Calculated properties

crystal; symmetry; system; method; remark; result; expt.
CoWP₂; P6₃/mmc, No. 194; -; LDA; -; DOS within ~0.2 eV of EF 0.458 states/eV per atom; -
Fr2Na2TeSe; Imma; -; PET-MAD-S 1.6 (machine-learned potential); -; formation enthalpy -1.19 eV per atom; -
Ti₄Ga₃; P6/mmm, No. 191; -; LDA; -; formation enthalpy -0.51 eV per atom; -
FeCo2Al4; I4/mmm; -; r2SCAN; doubtful; formation enthalpy -0.34 eV per atom; -
VTe2; P63mc; -; HSE06+D3(BJ); doubtful; softest optical mode frequency at q = 0 (negative if unstable) -104.9 1/cm; -
CeMnSi; P4/nmm, No. 129; -; HSE06; -; DOS within ~0.4 eV of EF 0.720 states/eV per atom; -
Sc₃Ru₂Cd; P4/mmm, No. 123; -; HSE06; -; formation enthalpy -0.67 eV per atom; -
B20 NiSi; P213; -1.2% uniaxial strain along [111]; PET-OMat-S (machine-learned potential); -; softest optical mode frequency at q = 0 (negative if unstable) 116.3 1/cm; -
Ba₂CoAuN; P4/mmm, No. 123; -; PET-OMat-S (machine-learned potential); -; V/N 24.1 A^3/atom; -
BaMgCu2P2; P-3m1; +1% biaxial strain in the (11-20) plane, other dimensions held; PET-MAD-S 1.6 (machine-learned potential); -; softest optical mode frequency at q = 0 (negative if unstable) 82.39 1/cm; -
α-Al₄SiC₄; -; uniaxially strained by +1.5% along [112̄0]; r2SCAN; -; total (electronic + ionic) dielectric constant 14.7; -
CaAuLi; Imm2, No. 44; -; HSE06; -; V/N 22.5 A^3/atom; -
Nb₁₀CoRh; C2/m, No. 12; +3% equibiaxial strain in (100), other strain components zero; rVV10; -; DOS within ~0.4 eV of EF 1.024 states/eV per atom; -
tetragonal BaTiO₃; P4mm, No. 99; -0.8% (110) biaxial strain; r2SCAN; without LO-TO splitting; ω_max(Γ) 541 1/cm; unstrained BaTiO3 (P4mm): highest zone-centre phonon 515 cm⁻¹ (single crystal, Raman)
CaZn₃Al; I4mm, No. 107; -; PET-OMat-S (machine-learned potential); -; formation enthalpy -0.23 eV per atom; -
NbMo₅; Cmmm, No. 65; -; HSE06; -; "DOS within ~0.2 eV of EF 0.429 states/eV per atom; Voigt–Reuss–Hill shear modulus 132.0 GPa; isotropic Young's modulus in the Voigt–Reuss–Hill (VRH) scheme 340.5 GPa; Voigt-Reuss-Hill Poisson ratio ν_VRH 0.290; longitudinal sound speed in the polycrystalline material 6.661 km/s; polycrystalline shear wave velocity 3.623 km/s"; -
marcasite FeS₂; Pnnm, No. 58; at 2 GPa; r2SCAN; -; "longest S bond length in the first coordination shell 2.238 Å; relative volume variation -1.235 %"; -
KLiMgTe₂; Cm, No. 8; -; PBEsol; -; largest normal-mode wavenumber at the simulation cell's Brillouin-zone center 342.0 1/cm; -
epsilon-Fe; -; applied [0001]–[11̄00] shear of +2.25%; r2SCAN; -; "DOS within ~0.2 eV of EF 1.155 states/eV per atom; average vF 3.795 10⁵ m/s; strain energy per atom 2.833 meV/atom; shear stress component 4.104 GPa"; -
MgLa₂SnO₆; R3̄, No. 148; uniaxially strained by +0.8% along [0001]; r2SCAN; -; "softest optical mode frequency at q = 0 (negative if unstable) -40.41 1/cm; average ε∞ 4.275; directionally averaged long-wavelength refractive index 2.067; Δn (ne − no) -0.073"; -
MgRhAgGa; F4̄3m, No. 216; -; HSE12s; without LO-TO splitting; ω_max(Γ) 276 1/cm; -
Cd₃SbCl₃; Pm, No. 6; -; MACE-MPA-0 (machine-learned potential); -; Debye temperature from elastic constants 112.1 K; -
TeSe₂; C2/m, No. 12; -; PBE0; -; computed bandgap 1.62 eV; -
La₂Cu; R3̄m, No. 166; -; HSEsol; -; computed bandgap 0.00 eV; -